DFT results

| Crystal | Symmetry | Case | Functional | Remark | Result | expt. |
|---|---|---|---|---|---|---|
| chalcopyrite CuInSe2 | I-42d | at 4 GPa | DFT-HSE06 | - | theoretical smallest direct gap 0.896 eV | CuInSe2 (chalcopyrite, I-42d) at ambient pressure: band gap 1.04 eV (300 K) |
| LiCuAl2Se4 | I-4, tetragonal | - | PET-MAD-S 1.6 (machine-learned potential) | - | formation energy -1.0 eV per atom | - |
| Nb3S3SeTe2 | Cm, monoclinic | - | rVV10 | - | theoretical band gap 0.0 eV | - |
| TaNbW2Mo8 | P-1 | - | DFT-r2SCAN | - | density of states within about 0.4 eV of the Fermi level 0.475 states/eV per atom | - |
| Rb3O4F | I4/mmm | - | HSEsol | - | theoretical band gap 0.0 eV | - |
| RuCuAl | Cmcm, orthorhombic | - | DFT-HSE06 | - | density of states within about 0.2 eV of the Fermi level 0.391 states/eV per atom; shear modulus (Hill average) 61.05 GPa; Young's modulus (Hill average) 164.1 GPa; Poisson's ratio (Hill average) 0.344; longitudinal speed of sound in a polycrystal 5.641 km/s; transverse speed of sound in a polycrystal 2.748 km/s | - |
| SrLi2GeS2Se2 | C2 | -2% biaxial strain in the (001) plane | RS-DDH | - | theoretical smallest direct gap 3.010 eV | - |
| ordered Cd0.75Zn0.25S0.75Te0.25 | Pm, monoclinic | -1% (010) biaxial strain | DFT-HSE06 | - | lattice constant a 6.776 Å; lattice constant b 4.265 Å; lattice constant c 7.196 Å; density 5.001 g/cm³; mean distance to the nearest neighbour 2.479 Å; shortest distance from S to its first shell of neighbours 2.329 Å | - |
| KSeO4 | P-1 | - | DFT-PBEsol | - | lattice constant a 5.315 Å; lattice constant b 6.124 Å; lattice constant c 6.974 Å; density 2.864 g/cm³; mean distance to the nearest neighbour 1.775 Å | - |
| Mo8Pd | I4/mmm, tetragonal | - | DFT (LDA) | - | density of states within about 0.2 eV of the Fermi level 0.980 states/eV per atom | - |
| Cd2ZnSeTe2 | I-4m2, tetragonal | at the lattice parameters of Hg2ZnSeTe2 | HISS | - | theoretical smallest direct gap 1.852 eV | - |
| CrCu3Se4 | P-43m | - | DFT-PBEsol | - | formation energy -0.3 eV per atom | - |
| CrGa2S4 | P-3m1, trigonal | - | PBEsol+DMFT | - | largest lasting moment of a d shell in the paramagnet 3.865 μB; largest instantaneous moment of a d shell 3.992 μB | - |
| Al4SiGe3P4 | Cm | - | DFT-HSE06 | - | hole mass (harmonic mean over directions) 0.228 m_e; shear modulus (Hill average) 52.55 GPa; Young's modulus (Hill average) 130.8 GPa; highest zone-centre vibration of the computed cell 446.5 cm⁻¹; energy of mixing from AlSiP and AlGeP in the R3m structure 8.314 meV/atom; Poisson's ratio (Hill average) 0.244 | - |
| ordered Sn0.5Si0.5Se2 | I-4, tetragonal | - | PET-OMat-S (machine-learned potential) | - | bulk modulus 12 GPa | - |
| ordered ZnS0.4Se0.6 | R3m, rhombohedral | - | DFT-HSE06 | - | theoretical smallest direct gap 2.515 eV | ZnS0.4Se0.6 (alloy, F-43m): band gap 2.83 eV (film, optical transmittance) |
| ordered CaHf0.5Zr0.5Sb0.5P1.5 | Pm, monoclinic | +1% (001) biaxial strain, out-of-plane dimension fixed | vdW-DF3-opt2 | - | density of states within about 0.2 eV of the Fermi level 0.178 states/eV per atom | - |
| CsRhF6 | R-3, rhombohedral | - | HISS | - | theoretical band gap 3.1 eV | - |
| CuAu-ordered CuAlSe2 | - | +1.6% uniaxial deformation along [110], cell otherwise fixed | PET-MAD-S 1.6+D3(BJ) (machine-learned potential) | - | lowest optical phonon at the zone centre (negative if imaginary) 65.37 cm⁻¹ | - |
| NbInO2 | R-3m, rhombohedral | - | PBEsol+SOC | - | density of states within about 0.2 eV of the Fermi level 0.503 states/eV per atom | - |
| Ba2SrPbSe4 | P2/m, monoclinic | +1.5% (001) biaxial strain | DFT-HSE06 | - | theoretical band gap 2.9 eV | - |
| AlTaGe | P4/nmm, tetragonal | at the lattice parameters of MgTaGe | DFT-r2SCAN | - | theoretical band gap 0.0 eV | - |
| BaNb2O6 | C2/m, monoclinic | -0.8% axial strain in the [001] direction | DFT-r2SCAN | - | energy relative to the unstrained cell 0.417 meV/atom; uniaxial stress, positive in tension -1.077 GPa | - |
| HfZrTi2As2 | I4mm | at 5 GPa | TPSS | - | density of states within about 0.2 eV of the Fermi level 0.487 states/eV per atom | - |
| BaCaBiBr | R-3m | - | DFT-PBEsol | - | long-wavelength refractive index (mean over directions) 2.520 | - |
| IrPt3Rh4 | R-3m | at 1.5 GPa | PET-OMat-S (machine-learned potential) | - | volume 15 Å³ per atom | - |
| Ta2Se | P4/nmm, tetragonal | +2.4% axial strain in the [100] direction | rVV10 | - | theoretical band gap 0.0 eV | unstrained Ta2Se (P4/nmm): band gap 0 eV (a metal, no gap) |
| RbInS2 | R-3m | - | mTASK | - | theoretical band gap 3.4 eV | - |
| NaInTe2 | P-3m1 | - | DFT-PBEsol | doubtful | mean electronic relative permittivity 11.22; long-wavelength refractive index (mean over directions) 3.350 | - |
| pyrite-type OsSe2 | - | - | DFT-PBEsol | - | highest zone-centre vibration of the computed cell 275.6 cm⁻¹; Poisson's ratio (Hill average) 0.238; longitudinal speed of sound in a polycrystal 5.519 km/s; transverse speed of sound in a polycrystal 3.235 km/s; elastic Debye temperature 411.3 K | - |
| In2Al2NP3 | Amm2, orthorhombic | -1.5% (001) biaxial strain | HISS | - | theoretical smallest direct gap 0.421 eV; energy relative to the unstrained cell 3.985 meV/atom; mean in-plane stress, positive in tension -2.181 GPa | - |
| Zn6HgS6Se | R3m, rhombohedral | - | DFT-r2SCAN | - | hole mass (harmonic mean over directions) 0.543 m_e | - |